As measured, NiP2 (C2/c) has a volume of 14.50 Å³/atom (diffraction). Calculations on nickel diphosphide in Pnma with PBE yield an atomic volume of 15.1 Å³ per atom. Calculations on Cu3 Li1 Si1 in R3m with r²SCAN yield an atomic volume of 11.6 Å³ per atom. Calculations on F5 Na1 Ti1 in P-1 with r2SCAN+rVV10 yield a computed minimum direct energy gap of 4.74 eV. Calculations on Pt3 Si1 Y2 in P-1 (compare: mixture) with LDA yield a V0 (LDA) of 18.29 Å³ per atom and a LDA formation energy of -1.214 eV atom⁻¹. Calculations on F10 H5 P3 in P1 with r2SCAN+D4 yield a total magnetic moment per atom of 0.00 μ_B/atom. In experiments on ZrFe2 (Fd-3m), the net moment is 1.15 μB/atom (at 4.2 K, from the saturation magnetisation, on a single crystal). In experiments on ZrFe2 (MgCu2 type, Fd-3m), the ordered moment is 1.56 μB (for Fe). Calculations on C14 ZrFe2 in P63/mmc with r²SCAN yield a max. atomic moment of 2.63 μ_B, a saturation magnetic polarisation Js of 0.95 T, an absolute value of the spin polarization at EF of 14 % and a magnetic energy difference ΔE = E_other − EFM (lowest-energy other order) of 84 meV per magnetic atom. With r²SCAN, we obtain for Eu3 Ga4 Si2 in P-62m a bulk elastic modulus of 60 GPa. Calculations on Ba1 Co1 La1 O4 in Cmmm with r²SCAN yield an atomic volume of 13.8 Å³ per atom. With r²SCAN, we obtain for Co1 H6 K4 in Im-3m a crystal density of 1.61 g cm⁻³, a ΔE vs. competing phases of 85 meV atom⁻¹, a cohesive energy of 2.22 eV atom⁻¹ and a N(EF) of 0.23 per eV per atom. With r²SCAN, we obtain for BaLaNbVO6 in Pc a max. atomic moment of 1.89 μ_B, a saturation magnetic polarisation Js of 0.00 T and a magnetic energy difference ΔE = E_other − EFM (lowest-energy other order) of -70 meV per magnetic atom. Calculations on Yb2Pt in Pa-3 with PBE yield a crystal density of 10.55 g cm⁻³, a ΔE vs. competing phases of 103 meV atom⁻¹, a cohesive energy of 3.76 eV atom⁻¹ and a N(EF) of 1.80 per eV per atom. With r2SCAN+rVV10, we obtain for O9 Sr3 W2 in R-3c a ΔEf of -2.92 eV atom⁻¹. As measured, Mg2 Mn1 O4 (Fd-3m) has a density of 3630 kg/m³, or 3.63 g/cm³. Calculations on Mg2 Mn1 O4 in Imma with r²SCAN yield a crystal density of 3.88 g cm⁻³, a ΔE vs. competing phases of 30 meV atom⁻¹ and a cohesive energy of 5.17 eV atom⁻¹. With r²SCAN, we obtain for La1 Ni2 Zn2 in I4/mmm a crystal density of 7.48 g cm⁻³, a cohesive energy of 3.51 eV atom⁻¹ and a N(EF) of 0.78 per eV per atom. Calculations on BAsO3 in P213 with r²SCAN yield a ΔEf of -1.89 eV atom⁻¹. Calculations on Be3 Fe1 Mn2 in P6_3/mmc with r²SCAN yield a computed band gap of 0.00 eV. Calculations on Li4Mn3F12 in R-3 with r2SCAN+U yield a total magnetic moment per atom of 0.00 μ_B/atom. Calculations on Ni4O3F2 in P-3m1 with PBE yield a ΔEf of -0.96 eV atom⁻¹. Experiment gives RbIO3 (R3m) a density of 4.56 g/cm³. Calculations on rubidium iodate in R3m with PBE yield a crystal density of 4.32 g cm⁻³, a ΔE vs. competing phases of -133 meV atom⁻¹ and a cohesive energy of 3.21 eV atom⁻¹. With HSE06, we obtain for Fe1 S2 Tl1 in C2/m a computed band gap of 2.18 eV. With r²SCAN, we obtain for Au1 Gd1 Si1 in P-6m2 a total magnetic moment per atom of 0.00 μ_B/atom. As measured, Li2WO4 (R-3) has an optical gap of 3.5 eV (indirect-transition Tauc fit, Kubelka-Munk Tauc plot). With HSE06, we obtain for lithium tungstate in I-42d a computed band gap of 6.64 eV. With r2SCAN+U, we obtain for CdNi4O8 in R-3m a total magnetic moment per atom of 0.00 μ_B/atom. With PBEsol+DMFT at 600 K, we obtain for Ni6SiO8 in Fm-3m (double counting: following, kelvin: 600) a magnetic-ion PDOS normalized to the total DOS at the poorer DMFT gap edge (0 when the gap is absent or determined by a wide band) of 0.0 %. With r2SCAN+U, we obtain for Mn1 Mo2 O7 in Pnnm a ΔEf of -1.96 eV atom⁻¹. With r2SCAN+D4, we obtain for LaAcMo2N6 in R3 an atomic volume of 13.3 Å³ per atom. With PBE, we obtain for In2 Pd1 Sr1 in Cmcm a ΔEf of -0.60 eV atom⁻¹. With r2SCAN+rVV10, we obtain for Hg5 S6 W3 in P31m a total magnetic moment per atom of 0.00 μ_B/atom. Calculations on Ag5Te2S in Fmmm with PBE yield an atomic volume of 23.9 Å³ per atom. Calculations on Pb2InI5 in I4/mcm with HSE06 yield a computed band gap of 2.41 eV. Calculations on Ba1 O6 Pb1 Ra1 Te1 in R3 with HSE06 yield an atomic volume of 17.3 Å³ per atom. Calculations on Ga1 Ge1 Ni1 in F-43m with r²SCAN yield a ΔEf of -0.27 eV atom⁻¹.